In experiments on Fe0.5Ni0.5 (alloy, Fm-3m), the saturation moment per atom is 1.56 μB (single crystal, 300 K, disordered, volume magnetization). NiFe (P4$_{2}$/mmc) (optimization started from an orthorhombic Pmmm cell) was studied in DFT-HSE06, where its net moment equals 1.85 μB per atom.

Within DFT-HSE06, Mn$_{6}$ZnSn (P$\bar{6}$m2) (using the Mn$_{6}$ZnGe cell parameters) is found to have a net moment of 2.45 μB per atom.

Within TASK, Fe$_{7}$Ga (I4/mmm) (using the Fe$_{7}$Sn cell parameters) is found to have a net moment of 2.46 μB per atom.

Hf2CoPd9 (P4/mmm) was studied in DFT-r2SCAN, where its net moment equals 0.25 μB per atom.

Within r²SCAN+rVV10, FeGe6Se3Te4 (R3m) is found to have a net moment of 0.28 μB per atom.

AgFe$_{2}$GaTe$_{4}$ (Aem2) was studied in DFT-HSE06 (remark: not the ground state), where its net moment equals 1.00 μB per atom.

Within DFT (LDA), IrCo$_{2}$PtSi$_{4}$ (Pmmm) is found to have a net moment of 0.00 μB per atom.

Measurements on FeCoSn (P63/mmc) find a saturation moment per atom of 0.98 μB (polycrystal, 5 K, SQUID magnetometry). Within LDA (VWN), FeCoSn (P6$_{3}$/mmc) is found to have a net moment of 1.00 μB per atom.

V$_{3}$Nb$_{3}$Ge$_{2}$Si (P$\bar{6}$2m) (FM state) was studied in AM05, where its net moment equals 0.32 μB per atom.

Within DFT-PBEsol, Co$_{3}$CuInBi (P3m1) is found to have a net moment of 0.22 μB per atom.

Co4PdCu (P-6) was studied in optB88-vdW, where its net moment equals 1.14 μB per atom.

Within DFT-r2SCAN, CeCuHf$_{2}$N$_{4}$ (Cmcm) (under biaxial strain of +0.8% in the (001) plane) is found to have a net moment of 0.09 μB per atom.

In the lab, Ni0.5Pt0.5 (alloy, Fm-3m) shows a saturation moment per atom of 0.22 μB (average moment per atom). PtNi (R$\bar{3}$m) (FM state) was studied in DFT-r2SCAN, where its net moment equals 0.55 μB per atom.

Within PBEsol+SOC, VCu$_{3}$ (P6$_{3}$/mmc) is found to have a net moment of 0.00 μB per atom.

Au3Ni5 (I-4m2) (spins ferromagnetic) was studied in vdW-DF-C09, where its net moment equals 0.30 μB per atom.

Within TM, LaMn$_{2}$Si$_{2}$N (Cmmm) is found to have a net moment of 0.00 μB per atom.